DFT results

Ag2ZnGeSe4 (space group I-4) was studied in hybrid DFT (HSE06), where its volume equals 25 Å³ per atom.
Within DFT (r2SCAN), La2Se2Po (space group C2/m) is found to have a volume of 34 Å³ per atom.
Within DFT (PBEsol), CdCsSb (space group P63/mmc) is found to have a volume of 39 Å³ per atom.
Within DFT (r2SCAN), Cu3AsS4 (space group P-43m) (+2% biaxial strain in the (111) plane) is found to have a volume of 19 Å³ per atom. In the lab, unstrained Cu3AsS4 (Pmn21) shows a volume of 18.46 Å³/atom (diffraction).
InScYN3 (space group P3m1) (-2% biaxial strain in the (0001) plane) was studied in DFT (LDA), where its volume equals 12 Å³ per atom.
TaAgNi2 (space group I4/mmm) was studied in hybrid DFT (HSE06), where its volume equals 14 Å³ per atom.
NbTe2 (space group P63/mmc) was studied in optB88-vdW, where its volume equals 28 Å³ per atom. In the lab, NbTe2 (C2/m) shows a volume of 26.20 Å³/atom (diffraction).
Within TPSS, GaCdAsSe (space group R3m) is found to have a volume of 26 Å³ per atom.
Within HISS, W4Ta (space group R-3m) (+1% biaxial strain in the (11-20) plane) is found to have a volume of 16 Å³ per atom.
Within vdW-DF3-opt1, Cd2HgTe3 (space group P3m1) is found to have a volume of 35 Å³ per atom.
Within DFT (PBEsol), ZnPt2Ba2 (space group Immm) is found to have a volume of 25 Å³ per atom.
Within DFT (PBEsol), Ba2AgSb (space group Fm-3m) is found to have a volume of 34 Å³ per atom.
Within DFT (PBEsol), ZrTa2C (space group Cmmm) (+2% biaxial strain in the (001) plane) is found to have a volume of 16 Å³ per atom.
Within DFT (PBEsol), Sn2Al3RhZr3 (space group P-62m) is found to have a volume of 19 Å³ per atom.
Within PBEsol+D3, SiGeO4 (space group P2221) (2 + 2 superlattice) is found to have a volume of 14 Å³ per atom.
Within DFT (PBEsol), ZnCdMg2Se4 (space group P-42m) is found to have a volume of 26 Å³ per atom.
ZnPb3S2Se2 (space group R3m) was studied in DFT (r2SCAN), where its volume equals 26 Å³ per atom.
ZrSi2O6 (space group C2/m) was studied in DFT (PBEsol), where its volume equals 10 Å³ per atom.
ErCsS2 (space group R-3m) was studied in HSEsol, where its volume equals 28 Å³ per atom.
EuSb2O4I (space group P4/mmm) was studied in LDA+U, where its volume equals 17 Å³ per atom.
HfSc2CaO6 (space group R-3) was studied in DFT (r2SCAN), where its volume equals 14 Å³ per atom.
Within DFT (LDA), AsNO (space group I212121) is found to have a volume of 14 Å³ per atom.
Within DFT (r2SCAN), Li2TeS (space group Cm) is found to have a volume of 23 Å³ per atom.
Within DFT (r2SCAN), PdWNbZr (space group Immm) is found to have a volume of 17 Å³ per atom.